First-principles data

PET-OMat-S (machine-learned potential) gives VCuCd2 (P4/mmm) (remark: not the ground state) a bulk modulus of 76 GPa.
HSE06+D3(BJ) predicts that C6H4Br2O2Se (Pc) has a theoretical band gap of 4.03 eV.
GAM predicts that CuAlSe2 (Cm) (on the lattice of CuAlS2) has a median energy of the optical transitions of 5.250 eV.
PBEsol gives antifluorite Mg2Ge a longitudinal speed of sound in a polycrystal of 5.948 km/s, a transverse speed of sound in a polycrystal of 3.722 km/s and an elastic Debye temperature of 439.4 K. As measured, it has a Debye temperature of 363 K.
HSE06 predicts that Si2H7NS (Cc) ((001) in-plane biaxial strain of +1.5%, no out-of-plane cell relaxation) (remark: doubtful) has a hole mass (harmonic mean over directions) of 1.822 m_e.
PBEsol predicts that Ru3Ga (Fm-3m) has a bulk modulus of 267 GPa.
rVV10 predicts that ZrTi4S10 (P-3m1) has a volume of 20.3 Å³/atom.
r²SCAN+D3(BJ) predicts that TaPtS2Se2 (P2/m) (at 2 GPa) has a theoretical band gap of 0.00 eV.
PBEsol+DMFT predicts that Ir2Co7Ni (P3m1) has a largest lasting moment of a d shell in the paramagnet of 0.855 μB, a largest instantaneous moment of a d shell of 1.642 μB and a mass enhancement of the quasiparticles of 2.106.
PBEsol predicts that Ag4Mg5Tl (P4/mmm) ((001) in-plane biaxial strain of +4.5%, no out-of-plane cell relaxation) has a reflectance at 589 nm of 82.11 %, a refractive index at 589 nm of 1.081, an extinction coefficient at 589 nm of 4.455, a refractive index at 193 nm of 0.504 and an extinction coefficient at 193 nm of 1.242.
SCAN+rVV10 gives Bi3AsTe6 (R3m) (remark: doubtful: the gap is so narrow that the bands may be inverted) a mean electron mass of 0.10 m_e.
r2SCAN gives ScIn2S4 (Imma) a density of states within about 0.4 eV of the Fermi level of 0.400 states/eV per atom.
HSE06 predicts that NbTa2W5 (Pm) has an energy of formation of -0.07 eV/atom.
LAK gives AlB2-type CrB2 (P6/mmm) (+1% uniaxial strain along [0001]) a density of states within about 0.4 eV of the Fermi level of 0.442 states/eV per atom and a largest spin moment on one atom of 2.261 μB. Experiment gives unstrained CrB2 (hexagonal C32 (AlB2-type), P6/mmm) an ordered moment of 0.5 μB (single crystal, for Cr, neutron scattering).
PET-OMat-S (machine-learned potential) gives TiCrP (P-62m) (+0.8% biaxial strain parallel to (0001)) an energy relative to the unstrained cell of 2.302 meV/atom and a mean in-plane stress, positive in tension of 3.618 GPa.
PBEsol predicts that CoPd5 (R32) has a density of states within about 0.2 eV of the Fermi level of 1.319 states/eV per atom, a spin polarisation near the Fermi level of -67.48 % and a largest spin moment on one atom of 2.258 μB.
HISS+SOC predicts that Ti3TaIn2C2 (P3m1) has a volume of 14.7 Å³/atom.
PBEsol predicts that Sc4In2BN7 (I4mm) has a volume of 11.2 Å³/atom.
PET-OMat-S (machine-learned potential) gives CdMnSe2 (Cm) a volume of 27.8 Å³/atom.
r2SCAN gives Fe3In4 (C2/m) a mean distance from the In site to its 5 nearest neighbours of 2.751 Å.
r2SCAN predicts that Cu3AgZn (C2/c) has a volume of 13.1 Å³/atom.
revPBE0 gives Hg3Zn5S6Te2 (P3m1) a theoretical band gap of 1.30 eV.
r2SCAN predicts that rutile-type RuO2 has a density of states within about 0.2 eV of the Fermi level of 0.505 states/eV per atom.
r2SCAN gives Hf2FeSi (Amm2) a theoretical band gap of 0.00 eV.